Computed values

With GGA-PBEsol, we obtain for Ga4Al3N4As3 [Cm] a ΔE_f of -0.48 eV per atom.
Calculations on BeCr3Al9 [P63/mmc] with GGA-PBE yield a ΔE_f of -0.15 eV per atom.
Calculations on ε-titanium hydride with GGA-PBEsol yield a ΔE_f of -0.60 eV per atom. Measurements on it find a formation enthalpy of -144 kJ/mol (the most negative of five values that differ by 15%).
With r²SCAN, we obtain for ScRe6Ge6 [P6/mmm] (remark: doubtful: it includes the strain energy of another functional's geometry) a ΔE_f of 0.12 eV per atom.
Calculations on ZnCdAl4Se8 [C2] with PBEsol+D3(BJ) (remark: doubtful: it includes the strain energy of another functional's geometry) yield a ΔE_f of -0.70 eV per atom.
With rev-vdW-DF2, we obtain for Sn2WMoSe8 [Imm2] a ΔE_f of -0.25 eV per atom.
Calculations on PbSi5Ge6 [P3m1] with GGA-PBEsol yield a ΔE_f of 0.12 eV per atom.
Calculations on FeNiCl4 [C2/m] with PET-OMat-S (machine-learned potential) (remark: doubtful: it includes the strain energy of another functional's geometry) yield a ΔE_f of -0.84 eV per atom.
Calculations on BaAu2 [P6/mmm] with GGA-PBE yield a ΔE_f of -0.77 eV per atom.
With SevenNet-l3i5 (machine-learned potential), we obtain for Pd5PbGa [R3m] a ΔE_f of -0.32 eV per atom.
With DFT-LDA, we obtain for rutile GeO2 [P42/mnm] (remark: doubtful) a ΔE_f of -2.10 eV per atom. Measurements on it find a formation enthalpy of -580.1 kJ/mol (298.15 K).
Calculations on Pb2SSe [P3m1] with PET-OMAD-S (machine-learned potential) yield a ΔE_f of -0.41 eV per atom.
With GGA-PBE, we obtain for HfSiN2 [P-6m2] (remark: doubtful) a ΔE_f of -0.36 eV per atom.
With GGA-PBE, we obtain for Cd3Hg3SSe5 [P3m1] a ΔE_f of -0.41 eV per atom.
Calculations on HfTi2VO8 [Cmm2] with rSCAN (remark: doubtful: it includes the strain energy of another functional's geometry) yield a ΔE_f of -3.28 eV per atom.
Calculations on AlVO3 [Pm-3m] with r2SCAN+rVV10 yield a ΔE_f of -2.28 eV per atom.
With GGA-PBEsol, we obtain for AuCrS2 [R-3m] (remark: not the ground state) a ΔE_f of -0.19 eV per atom.
Calculations on PbGeSeTe [R3m] with SCAN (remark: doubtful: it includes the strain energy of another functional's geometry) yield a ΔE_f of -0.26 eV per atom.
Calculations on NiAg3 [Pm-3m] with GGA-PBEsol (remark: doubtful: it includes the strain energy of another functional's geometry) yield a ΔE_f of 0.21 eV per atom.
Calculations on Sn2GeGa [Cm] with PET-MAD-S 1.6 (machine-learned potential) yield a ΔE_f of 0.19 eV per atom.
With rev-vdW-DF2, we obtain for 4H-zinc sulfide (P63mc starting geometry (form 2)) (remark: doubtful: it includes the strain energy of another functional's geometry) a ΔE_f of -0.90 eV per atom. In experiments on ZnS (sphalerite, F-43m), the formation enthalpy is -202.9 kJ/mol (298 K).
With PET-OMat-S (machine-learned potential), we obtain for Mn2PtNi [Pmmm] a ΔE_f of -0.20 eV per atom.
Calculations on Nb2TaCN2 [I4mm] with DFT-LDA (remark: doubtful: it includes the strain energy of another functional's geometry) yield a ΔE_f of -1.13 eV per atom.
With GGA-PBEsol, we obtain for α-cristobalite silica a ΔE_f of -2.88 eV per atom. Measurements on SiO2 (P41212) find a formation enthalpy of -907.8 kJ/mol (alpha cristobalite, 298 K).
With rSCAN, we obtain for HfSnNO [R3m] (remark: doubtful: it includes the strain energy of another functional's geometry) a ΔE_f of -1.73 eV per atom.
With r2SCAN+rVV10, we obtain for TlY2CuS4 [Cmcm] a ΔE_f of -1.76 eV per atom.
With GGA-PBE, we obtain for a 2D slab of CrOCl (chromium(III) oxychloride) (remark: doubtful: it includes the strain energy of another functional's geometry) a ΔE_f of -1.60 eV per atom.
With GGA-PBE, we obtain for Mn2O3 (manganese(III) oxide) [Cmcm] (remark: doubtful: it includes the strain energy of another functional's geometry) a ΔE_f of -1.55 eV per atom. As measured, Mn2O3 (phase not stated) has a formation enthalpy of -1.988 eV/atom (298 K).
Calculations on Ca3PCl3 [Pm-3m] with GGA-PBEsol yield a ΔE_f of -2.08 eV per atom.
Calculations on HfWTe8 [P422] with MACE-MPA-0 (machine-learned potential) yield a ΔE_f of -0.30 eV per atom.
With PBE+D3(BJ), we obtain for Hf3Se4Te2 [P-3m1] a ΔE_f of -1.16 eV per atom.
Calculations on NiRu3Si8 [Pm-3m] with GGA-PBEsol yield a ΔE_f of -0.38 eV per atom.